compound & symmetry & system & lab value & functional & average volume per atom [Å³ per atom] \\
\hline
Lu$_{3}$Sc$_{5}$Ni$_{8}$ & No. 221 & - & - & DFT (r2SCAN) & 16.3 \\
Sr2Y2CP2 & P4/nmm & - & - & r²SCAN+rVV10 & 28.4 \\
Sr$_{5}$CoP$_{4}$ & No. 115 & - & - & DFT (r2SCAN) & 27.5 \\
MgSi$_{2}$B$_{12}$ & No. 36 & - & MgSi2B12 (Pnma): volume = 9.35 Å³/atom (diffraction) & DFT (r2SCAN) & 9.4 \\
lanthanum titanium trioxide & No. 167 & - & LaTiO3 (Pm-3m): volume = 12.05 Å³/atom (diffraction) & r²SCAN+U & 12.5 \\
Mn$_{2}$Cu & No. 71 & - & - & DFT (r2SCAN) & 13.4 \\
BaMn$_{3}$S$_{4}$ & No. 36 & - & - & DFT (r2SCAN) & 23.1 \\
Mn$_{2}$Co & No. 139 & - & - & DFT (r2SCAN) & 12.6 \\
cuprous selenide & No. 14 & nonmagnetic calculation & Cu2Se (F-43m): volume = 16.60 Å³/atom (diffraction) & r²SCAN+rVV10 & 16.4 \\
In$_{7}$Si & No. 11 & - & - & DFT (r2SCAN) & 26.0 \\
Sn$_{2}$Ge & No. 62 & - & - & DFT (r2SCAN) & 30.9 \\
BiPd$_{2}$ZrS$_{6}$ & No. 14 & - & - & r²SCAN+rVV10 & 20.6 \\
SrFe$_{2}$O$_{5}$ & No. 26 & - & - & r²SCAN+U & 14.3 \\
Cr$_{2}$NbO$_{6}$ & No. 136 & - & - & r²SCAN+U & 10.4 \\
WAlCN & No. 186 & - & - & DFT (r2SCAN) & 9.4 \\
NiCr$_{2}$ZrO$_{6}$ & No. 13 & - & - & r²SCAN+U+rVV10 & 10.0 \\
MgSnO & No. 12 & - & - & r²SCAN+rVV10 & 15.5 \\
Cu$_{2}$AgIn$_{3}$ & No. 191 & - & - & DFT (r2SCAN) & 20.0 \\
AgGaNb$_{2}$S$_{5}$ & No. 156 & - & - & r²SCAN+rVV10 & 19.6 \\
NiNb$_{3}$N$_{4}$ & No. 71 & - & - & DFT (r2SCAN) & 11.1 \\
Ba$_{2}$SiSb$_{6}$ & No. 11 & - & - & DFT (r2SCAN) & 34.6 \\
Ag$_{2}$NbSbO$_{6}$ & No. 12 & - & - & SCAN & 14.1 \\
Zr$_{3}$CoZn & No. 26 & - & - & DFT (r2SCAN) & 18.9 \\
AlSn2Bi & P-1 & - & - & r²SCAN+rVV10 & 26.1 \\
Ti$_{5}$VCrBi & No. 123 & - & - & DFT (r2SCAN) & 17.8 \\
Ag$_{2}$Ta$_{2}$Se$_{5}$ & No. 11 & - & - & r²SCAN+rVV10 & 22.1 \\
Na$_{2}$CuO$_{2}$ & No. 12 & - & - & r²SCAN+U & 12.3 \\
NiAlGe$_{2}$ & No. 156 & - & - & DFT (r2SCAN) & 17.4 \\
MnTiTe2 & Pmmn & - & - & r²SCAN+rVV10 & 23.5 \\
Ti$_{3}$CrCo$_{4}$Si$_{4}$ & No. 189 & - & - & DFT (r2SCAN) & 12.6 \\
Sr$_{2}$CrTiO$_{6}$ & No. 65 & - & - & r²SCAN+U & 11.6 \\
Ag$_{2}$CrSi & No. 99 & - & - & DFT (r2SCAN) & 14.8 \\